First-principles data

| compound | space group | system | method | remark | result | expt. |
|---|---|---|---|---|---|---|
| NbTaHfC2 | Imm2, No. 44 | - | MACE-MPA-0 (machine-learned potential) | - | G_VRH 122.8 GPa; isotropic Young's modulus in the Voigt–Reuss–Hill (VRH) scheme 307.6 GPa; Hill-averaged Poisson ratio 0.252; longitudinal sound speed in the polycrystalline material 5.677 km/s; shear sound speed (polycrystalline) 3.267 km/s; elastic-constant Debye temperature TD 450.9 K | - |
| InNiPt2 | P4/mmm, No. 123 | - | PET-OMat-S (machine-learned potential) | - | C44 73.47 GPa; Hill-averaged Poisson ratio 0.344; longitudinal sound speed in the polycrystalline material 4.142 km/s; shear sound speed (polycrystalline) 2.019 km/s; elastic-constant Debye temperature TD 270.7 K | - |
| NaTaF6 | Fm-3m | - | PET-MAD-S 1.6 (machine-learned potential) | - | G_VRH 8.35 GPa; isotropic Young's modulus in the Voigt–Reuss–Hill (VRH) scheme 22.63 GPa; C11 69.58 GPa; C12 4.13 GPa; C44 1.63 GPa; Hill-averaged Poisson ratio 0.355 | - |
| AlLaLi2O4 | I-42m, No. 121 | (110) plane strained biaxially by +1.6% | PBE0 | - | calculated bandgap 7.20 eV | - |
| TaLuS4 | C2/c, No. 15 | - | r2SCAN+SOC | - | harmonic mean of the directional hole effective masses 0.423 m₀ | - |
| RbLiCd3O4 | Cm | - | hybrid DFT (HSE06) | - | lattice parameter along the a axis 12.02 Å; b-axis lattice constant 3.681 Å; length of lattice vector c 8.703 Å; crystal density 5.841 g/cm3; average distance from each atom to its closest neighbor 2.180 Å; conventional unit-cell parameter β 133.2 deg | - |
| Pb3SrS4 | Pm-3m, No. 221 | - | DFT (PBEsol) | - | formation energy per atom -0.97 eV atom⁻¹ | - |
| PbB2SnO6 | R-3, No. 148 | under uniaxial strain of +1% in the [0001] direction | DFT (PBEsol) | - | volume 12.1 Å^3/atom | - |
| FeScBa2O6 | Fm-3m, No. 225 | - | LDA (VWN)+U | not the ground state | maximum local spin moment 2.694 μ_B | - |
| Ni3Cu | Fmmm, No. 69 | - | hybrid DFT (HSE06) | - | mean density of states in a window of roughly ±0.4 eV centred on EF 0.372 states/eV per atom; spin polarization near EF -40.34 %; maximum local spin moment 0.952 μ_B | - |
| RhFe2Mn | I4/mmm, No. 139 | - | DFT (PBEsol) | doubtful: the run may have ended in a false, metastable or unconverged electronic or spin state | mean density of states in a window of roughly ±0.2 eV centred on EF 1.477 states/eV per atom; average vF 3.330 10⁵ m/s; maximum local spin moment 0.000 μ_B | - |
| chromium diarsenide (CrAs2) | Pnnm, No. 58 | - | DFT (LDA) | not the ground state | maximum local spin moment 1.793 μ_B | - |
| ordered Nb2.5Ta0.5Sn | P-4m2, No. 115 | - | r2SCAN+SOC | - | formation energy per atom -0.21 eV atom⁻¹ | - |
| Sn2Ca2SiP | P4mm, No. 99 | in the unit cell of Ca2Sn2AsP | HSE03 | - | mean density of states in a window of roughly ±0.2 eV centred on EF 0.345 states/eV per atom | - |
| Cu2Pt3Ge | Cmmm, No. 65 | - | MACE-MPA-0 (machine-learned potential) | - | volume 14.2 Å^3/atom | - |
| B1 aluminum nitride | - | - | vdW-DF3-opt1 | - | volume 8.3 Å^3/atom | AlN (P63mc): volume = 10.43 Å³/atom (diffraction) |
| ZnCuSr2O4 | P4/mmm, No. 123 | (001) plane strained biaxially by +2% | hybrid DFT (HSE06) | - | volume 16.6 Å^3/atom | - |
| ScMgRbCl6 | P312, No. 149 | - | DFT (PBEsol) | doubtful | me* 4.25 m₀ | - |
| Ti2TaPd | P4/mmm | - | DFT (r2SCAN) | - | crystal density 9.702 g/cm3; average distance from each atom to its closest neighbor 2.765 Å; lattice parameter along the a axis 3.168 Å; length of lattice vector c 6.533 Å; mean distance d_avg of the 8 nearest atoms from the Ta site 2.788 Å | - |
| RhIr | R-3m, No. 166 | - | r2SCAN+SOC | - | calculated bandgap 0.00 eV | - |
| karelianite (vanadium sesquioxide) | - | (10-10) plane strained biaxially by -1.2% | DFT (r2SCAN) | - | net magnetic moment μ 0.80 μB/atom | - |
| L12 Mn3Ge | - | under uniaxial strain of +2.4% in the [001] direction, other dimensions fixed | r2SCAN+SOC | - | net magnetic moment μ 2.38 μB/atom | unstrained Mn3Ge (D0_22, I4/mmm): saturation moment per atom = 0.23 μB (298 K, composition Mn3.4Ge) |
| ScYC | P2/m, No. 10 | - | DFT (PBEsol) | - | elastic-constant Debye temperature TD 348.6 K | - |
| Al3Ir5 | Cmmm, No. 65 | - | DFT (r2SCAN) | - | volume 13.9 Å^3/atom | - |
| NiPd3Si8 | Pm-3m | - | DFT (r2SCAN) | - | crystal density 5.465 g/cm3; average distance from each atom to its closest neighbor 2.397 Å; lattice parameter along the a axis 5.679 Å; mean nearest-neighbour (NN) distance of nickel for a coordination number of 8 2.365 Å; mean nearest-neighbour (NN) distance of palladium for a coordination number of 8 2.492 Å | - |
| 2H delafossite silver aluminate | - | - | GW (G₀W₀@HSE06) | - | calculated min. direct gap 4.590 eV | - |
| ZnBeLi2Sb2 | P-4m2, No. 115 | - | DSH | - | calculated bandgap 1.31 eV | - |
| SnAlMo4C2 | P-6m2, No. 187 | - | PET-OMAD-S (machine-learned potential) | - | G_VRH 54.98 GPa; isotropic Young's modulus in the Voigt–Reuss–Hill (VRH) scheme 149.2 GPa; C11 253.7 GPa; C12 123.7 GPa; C13 135.9 GPa; C33 273.0 GPa | - |
| LiSbSe2 | R-3m, No. 166 | - | DFT (PBEsol) | - | calculated bandgap 0.51 eV | - |
| HfCu2BaSe4 | I222, No. 23 | - | PET-OMAD-S (machine-learned potential) | - | lowest optical-branch frequency at the BZ center (negative for an imaginary mode) -42.37 cm⁻¹ | - |
| Al2In3Sb2As3 | R3m, No. 160 | - | DFT (PBEsol) | - | formation energy per atom -0.16 eV atom⁻¹ | - |
| In3GaTeS3 | Pm | +1.5% biaxial strain in the (001) plane | revM06 | - | calculated bandgap 3.21 eV | - |